Simulation summary

[r2SCAN, harmonic] SmNaO2 [Cccm]: lowest Γ-point optical phonon frequency (r2SCAN, negative if imaginary) = 57 cm-1, r2SCAN wavenumber of the highest optical mode at Γ excluding the non-analytical term = 554 cm-1, r2SCAN minimum phonon frequency ω_min over cell-doubling modes (< 0 if imaginary) = 48 cm-1, wavenumber of the largest imaginary mode at the r²SCAN level (written as negative, 0 if absent) = 0 cm-1, highest frequency in the r²SCAN phonon dispersion = 554 cm-1, r²SCAN mean phonon frequency = 261 cm-1
[r2SCAN] FeBaON [Cmce]: density = 5.69 g/cm³, formation energy ΔEcp relative to the most competing phases = 54 meV per atom, E_coh = 4.98 eV/atom
[r2SCAN] CrB-type CoTh: cell volume per atom = 20 Å^3/atom [experiment: volume 21.16 Å³/atom (diffraction)]
[PBE] CaSrGe [Pnma]: calculated direct band gap = 0.47 eV
[r2SCAN] MnBiS2Cl [Pnma]: formation energy per atom = -0.9 eV/atom
[HSE06] PrKO2 [R-3m] (remark: 4f levels left out): calculated Eg = 5.1 eV
[r2SCAN] IrRhGd2 [Fm-3m]: cell volume per atom = 20 Å^3/atom
[r2SCAN+rVV10] BiY3O4Cl4 [R3m]: cell volume per atom = 20 Å^3/atom
[r2SCAN+U] Cr2CsF6 [C2/m] (remark: the magnetic order is undecided): net spin moment = 0.4 μ_B/atom
[r2SCAN+U] Fe4MnZnO8 [F-43m]: maximum magnetic moment on an individual atom = 4.00 μB, saturation magnetic polarisation Js = 1.14 T, E(lowest non-FM order) − E(FM) = -113 meV per magnetic atom [experiment: Mn0.5Zn0.5Fe2O4 (alloy, Fd-3m): saturation magnetisation 0.25 T (ceramic)]
[r2SCANh] TiO2 [I4/mmm]: formation energy per atom = -3.3 eV/atom [experiment: TiO2 (phase not stated): formation enthalpy -944.7 kJ/mol (298 K)]
[r2SCAN+D4] WTeS [R3m]: exfoliation energy per unit area = 25.6 meV Å⁻²
[r2SCAN+U] ULuO4 [R-3m]: density = 10.54 g/cm³, formation energy ΔEcp relative to the most competing phases = 8 meV per atom
[r2SCAN+rVV10] CuF3 [R-3]: density = 4.23 g/cm³, formation energy ΔEcp relative to the most competing phases = 60 meV per atom, E_coh = 3.34 eV/atom
[PBE] PdV6 [Cmmm]: cell volume per atom = 14 Å^3/atom
[PBE] Lu2WRu3 [P-3m1]: cell volume per atom = 17 Å^3/atom